When Na3GdI2Br4 (C2) is calculated with an estimate of Ce³⁺'s light (r2SCAN+U ΔSCF and a learned potential's force constants, scaled to measurement), the est. Ce(III) 5d-to-4f transition energy in emission is 3.31 eV.

We ran r2SCAN on Y4PtCu3 (Pmm2) and found that its G is 23 GPa and its Young's modulus of elasticity is 63 GPa.

We ran r2SCAN+rVV10 on a BeCu$_{2}$GeTe$_{4}$(102) slab (I$\bar{4}$, No. 82) (remark: may be polar) and found that its surface formation energy is 0.59 J/m^2.

When Ba4In6O13 (Iba2) is calculated with r2SCAN+rVV10, the cell volume per atom is 15.6 Å^3/atom. Measurements on it find a volume of 15.51 Å³/atom (diffraction).

We ran HSE06 on post-perovskite PtCaO$_{3}$ and found that its computed direct gap E$_{g}$^dir is 3.21 eV.

When SrRb$_{2}$Br$_{4}$ (Pbam, No. 55) is calculated with r2SCAN+rVV10, the enthalpy of formation is -2.18 eV/atom.

We ran r2SCAN on a ZnNi$_{2}$Sr(001) slab (Pmma, No. 51) (no spin) and found that its vacuum work function is 2.71 eV.

When chalcopyrite AlCuSe$_{2}$ is calculated with HSE06+D3, the enthalpy of formation is -0.76 eV/atom.

When a TcSc$_{3}$(20$\bar{2}$1) slab (P6$_{3}$/mmc, No. 194) is calculated with r2SCAN, the vacuum work function is 3.27 eV.

We ran the Bethe-Salpeter equation (on r2SCAN's bands) on KNaO₃Te (#147) (gap: HSE06) and found that its Bethe-Salpeter binding energy E$_{b}$ of the first singlet exciton is 1.628 eV, its first bright exciton energy above S$_{1}$ is 0.000 meV, its energy of the first non-dark singlet exciton relative to the lowest singlet is 0.000 meV, its total oscillator strength of the lowest bright exciton is 1.16 per nm³, its lowest bright exciton oscillator strength for optimally polarised light is 1.7 per nm³ and its singlet–triplet exchange splitting of the lowest exciton is 846.8 meV.

We ran r2SCANh on Mo$_{2}$Ca$_{3}$O$_{7}$ (Cmc2$_{1}$, No. 36) and found that its computed direct gap E$_{g}$^dir is 1.40 eV and its crystal density is 4.68 g cm⁻³.

When PtNi$_{2}$Si$_{4}$ (Pnma, No. 62) is calculated with r2SCAN, the enthalpy of formation is -0.33 eV/atom.

When Mg2CdZnS4 (I-42m) is calculated with HSE06, the computed band gap E$_{g}$ is 3.47 eV.

When the Mg interstitial (Mg$_\text{i}$) in scrutinyite (PbO$_{2}$) is calculated with r2SCAN, the binding energy of a single interstitial Mg atom is 5.61 eV, the insertion voltage for a single Mg atom is 2.80 V, the volume occupied by a single inserted Mg atom is 22.0 Å3 and the M$_{tot}$(host cell + one Mg atom) − M$_{tot}$(host cell) is 0.00 Bohr magnetons.

When AuSc$_{3}$N (Imma, No. 74) is calculated with r2SCAN, the crystal density is 6.82 g cm⁻³, the energy relative to competing phases is -31 meV per atom, the cohesion energy is 5.39 eV/atom and the density of states at the Fermi level is 0.73 per eV per atom.

We ran r2SCAN on a Co$_{2}$FeB(110) slab (Pnma, No. 62) and found that its surface formation energy is 2.51 J/m^2.